DFT results

Li5Ni3O8 (R-3m) by r2SCANh → max. atomic moment 0.46 μ_B, spontaneous magnetization 0.09 T, magnetic energy difference ΔE = E_other − EFM (lowest-energy other order) 18 meV per magnetic atom
Fe₉Co₃Ni₄ (Pm3̄m, cubic) by r²SCAN → max. atomic moment 3.09 μ_B, spontaneous magnetization 2.25 T, spin polarization ratio at the Fermi energy (absolute value) 76 %, magnetic energy difference ΔE = E_other − EFM (lowest-energy other order) 122 meV per magnetic atom
La₃Cr₂N₆ (I4/mmm, tetragonal) by GGA-PBE → max. atomic moment 0.75 μ_B, spontaneous magnetization 0.00 T, spin polarization ratio at the Fermi energy (absolute value) 0.0 %, magnetic energy difference ΔE = E_other − EFM (lowest-energy other order) -23 meV per magnetic atom
CsNbCl₃ (P6̄m2, hexagonal) by r2SCAN+rVV10 → max. atomic moment 1.44 μ_B, spontaneous magnetization 0.00 T
Mo₂FeSi₂ (P4/mbm, tetragonal) by r²SCAN → max. atomic moment 2.83 μ_B, spontaneous magnetization 0.00 T, spin polarization ratio at the Fermi energy (absolute value) 0.0 %, magnetic energy difference ΔE = E_other − EFM (lowest-energy other order) -123 meV per magnetic atom
FePO₄ (Cc, monoclinic) by r2SCAN+U → max. atomic moment 3.86 μ_B, spontaneous magnetization 0.00 T, magnetic energy difference ΔE = E_other − EFM (lowest-energy other order) -15 meV per magnetic atom; vs experiment: FePO4 (Pnma): ordered moment = 4.15 μB (for Fe, at 2 K, by neutron diffraction, on a powder)
Hf3Ni2Os3B2 (P2/m) by r²SCAN → max. atomic moment 0.21 μ_B, spontaneous magnetization 0.00 T, spin polarization ratio at the Fermi energy (absolute value) 0.0 %, magnetic energy difference ΔE = E_other − EFM (lowest-energy other order) -1 meV per magnetic atom
Cs4K2Ni2O7 (P-1) by r2SCAN+rVV10 → max. atomic moment 1.88 μ_B, spontaneous magnetization 0.00 T, magnetic energy difference ΔE = E_other − EFM (lowest-energy other order) -159 meV per magnetic atom